Benchmark for mullite-type PbAlO(BO3)

Volume. Calculations give 12.07 Å³/atom with BEEF-vdW, 11.48 Å³/atom with vdW-DF-cx, 11.6 Å³/atom with r2SCAN meta-GGA, 11.1 Å³/atom with DFT-LDA, 11.55 Å³/atom with DFT (PBEsol), 11.39 Å³/atom with r2SCAN+U+rVV10, 11.53 Å³/atom with r2SCANh, 11.68 Å³/atom with PBE0, 11.66 Å³/atom with PBEsol, at 300 K with vibrations, on the crystal relaxed again in that, 12.09 Å³/atom with DFT (PBE), 11.45 Å³/atom with r2SCAN+D4, 11.57 Å³/atom with optB86b-vdW, 12.5 Å³/atom with revPBE and 11.69 Å³/atom with HSE06 hybrid DFT. Experiment gives 11.33 Å³/atom (diffraction).